* Pt₄Ag₃ [R3]: PET-OMAD-S (machine-learned potential) elastic tensor component C44 46.92 GPa, ν_VRH 0.378, polycrystalline longitudinal elastic wave velocity v_l 3.934 km/s, aggregate shear-wave velocity V_S 1.743 km/s, Θ_D (elastic) 234.3 K
* fcc Rh: DFT-r2SCAN elastic tensor component C44 195.9 GPa, ν_VRH 0.259, polycrystalline longitudinal elastic wave velocity v_l 6.336 km/s, aggregate shear-wave velocity V_S 3.612 km/s, Θ_D (elastic) 498.7 K [experiment: C44 = 184 GPa (fcc, 300 K), Poisson's ratio = 0.27, longitudinal speed of sound = 6 km/s (polycrystal), transverse speed of sound = 3.64 km/s, Debye temperature = 478 K (from the low-temperature heat capacity, on a sample of 99.98% purity)]
* Li₂ReCl₆ [P3̄1m]: r²SCAN+rVV10 (remark: not the ground state) elastic tensor component C44 4.00 GPa, highest spin moment of any atom 2.069 Bohr magnetons, ν_VRH 0.260
* CuTlS₂ [P4̄m2]: BEEF-vdW elastic tensor component C44 26.64 GPa, ν_VRH 0.331, polycrystalline longitudinal elastic wave velocity v_l 3.618 km/s, aggregate shear-wave velocity V_S 1.818 km/s, Θ_D (elastic) 211.4 K
* Hf₃Sb₄ [I4/mmm]: PET-OMAD-S (machine-learned potential) elastic tensor component C44 62.71 GPa, ν_VRH 0.234, polycrystalline longitudinal elastic wave velocity v_l 3.849 km/s, aggregate shear-wave velocity V_S 2.267 km/s, Θ_D (elastic) 265.9 K
* FeIr₂Al₄ [I4/mmm], on the lattice of FeCo2Al4: MACE-MPA-0 (machine-learned potential) elastic tensor component C44 158.0 GPa, ν_VRH 0.302, polycrystalline longitudinal elastic wave velocity v_l 7.137 km/s, aggregate shear-wave velocity V_S 3.800 km/s, Θ_D (elastic) 537.5 K
* Sr₂CaSnO [P4/mmm]: MACE-MPA-0+D3(BJ) (machine-learned potential) elastic tensor component C44 52.82 GPa, ν_VRH 0.195, polycrystalline longitudinal elastic wave velocity v_l 4.892 km/s, aggregate shear-wave velocity V_S 3.013 km/s, Θ_D (elastic) 338.3 K
* MnNi₂Al₃ [P4/mmm]: MACE-MPA-0 (machine-learned potential) elastic tensor component C44 116.6 GPa, ν_VRH 0.300, polycrystalline longitudinal elastic wave velocity v_l 6.091 km/s, aggregate shear-wave velocity V_S 3.256 km/s, Θ_D (elastic) 468.3 K
* W₂Ir₃Pt₃ [P6̄m2]: SevenNet-l3i5 (machine-learned potential) elastic tensor component C44 79.02 GPa, ν_VRH 0.360, polycrystalline longitudinal elastic wave velocity v_l 4.532 km/s, aggregate shear-wave velocity V_S 2.119 km/s, Θ_D (elastic) 286.7 K
* PbTiAs2O8 [P-3]: MACE-MPA-0 (machine-learned potential) elastic tensor component C44 17.21 GPa, ν_VRH 0.347, polycrystalline longitudinal elastic wave velocity v_l 3.514 km/s, aggregate shear-wave velocity V_S 1.699 km/s, Θ_D (elastic) 234.9 K
* InMn₄NiSe₈ [F4̄3m]: DFT-r2SCAN (remark: doubtful) elastic tensor component C44 30.81 GPa, highest spin moment of any atom 4.139 Bohr magnetons, ν_VRH 0.356, polycrystalline longitudinal elastic wave velocity v_l 4.134 km/s, aggregate shear-wave velocity V_S 1.952 km/s, Θ_D (elastic) 233.1 K
* NaZnP [P6̄m2]: PET-MAD-S 1.6 (machine-learned potential) elastic tensor component C44 8.09 GPa, ν_VRH 0.261
* Au₅Cu₃ [I4mm]: PET-MAD-S 1.6 (machine-learned potential) elastic tensor component C44 41.55 GPa, ν_VRH 0.384, polycrystalline longitudinal elastic wave velocity v_l 3.314 km/s, aggregate shear-wave velocity V_S 1.438 km/s, Θ_D (elastic) 193.9 K
* Ca3GeO5 [P-43m]: DFT-PBEsol elastic tensor component C44 46.43 GPa, ν_VRH 0.361, polycrystalline longitudinal elastic wave velocity v_l 6.402 km/s, aggregate shear-wave velocity V_S 2.987 km/s, Θ_D (elastic) 413.3 K
* ZrPt₂Sn [P4₂/mmc]: SevenNet-0 (machine-learned potential) (remark: doubtful: it relaxed to a cell whose proportions differ from the given one's by over 8%) elastic tensor component C44 16.82 GPa, ν_VRH 0.437, polycrystalline longitudinal elastic wave velocity v_l 3.450 km/s, aggregate shear-wave velocity V_S 1.155 km/s, Θ_D (elastic) 146.7 K
* Mg₂La₂Sb₂C [I4/mmm]: MACE-MPA-0 (machine-learned potential) elastic tensor component C44 31.07 GPa, ν_VRH 0.245, polycrystalline longitudinal elastic wave velocity v_l 4.513 km/s, aggregate shear-wave velocity V_S 2.621 km/s, Θ_D (elastic) 296.2 K
* LiBa₂CuSb₂ [P6̄m2]: PET-OMat-S (machine-learned potential) elastic tensor component C44 25.19 GPa, ν_VRH 0.222, polycrystalline longitudinal elastic wave velocity v_l 3.645 km/s, aggregate shear-wave velocity V_S 2.179 km/s, Θ_D (elastic) 229.1 K
* Nb₃Ru₄Al [R3̄m]: DFT-PBEsol elastic tensor component C44 41.97 GPa, ν_VRH 0.399, polycrystalline longitudinal elastic wave velocity v_l 5.727 km/s, aggregate shear-wave velocity V_S 2.350 km/s, Θ_D (elastic) 321.8 K
* Fe₆PtGe [P4/mmm]: PET-OMat-S (machine-learned potential) elastic tensor component C44 91.03 GPa, ν_VRH 0.353, polycrystalline longitudinal elastic wave velocity v_l 4.444 km/s, aggregate shear-wave velocity V_S 2.119 km/s, Θ_D (elastic) 306.1 K
* Cd₆S₅Se [P31m]: Stillinger-Weber (force field) elastic tensor component C44 37.09 GPa, ν_VRH 0.228, polycrystalline longitudinal elastic wave velocity v_l 4.748 km/s, aggregate shear-wave velocity V_S 2.819 km/s, Θ_D (elastic) 316.6 K
* Li₂SiTeO₆ [R3]: PET-OMat-S (machine-learned potential) elastic tensor component C44 8.61 GPa, ν_VRH 0.309
* Ti₃Ni₄ [I4/mmm], on the lattice of Ti3Pd4: PET-OMat-S (machine-learned potential) elastic tensor component C44 37.81 GPa, ν_VRH 0.224, polycrystalline longitudinal elastic wave velocity v_l 4.117 km/s, aggregate shear-wave velocity V_S 2.456 km/s, Θ_D (elastic) 322.2 K
* Zr₃MoSe₆ [R3̄]: PET-OMat-S (machine-learned potential) elastic tensor component C44 63.53 GPa, ν_VRH 0.253, polycrystalline longitudinal elastic wave velocity v_l 4.541 km/s, aggregate shear-wave velocity V_S 2.612 km/s, Θ_D (elastic) 305.9 K
* HfZrV₂N₄ [R3m]: PET-OMat-S (machine-learned potential) elastic tensor component C44 151.8 GPa, ν_VRH 0.274, polycrystalline longitudinal elastic wave velocity v_l 6.918 km/s, aggregate shear-wave velocity V_S 3.858 km/s, Θ_D (elastic) 586.0 K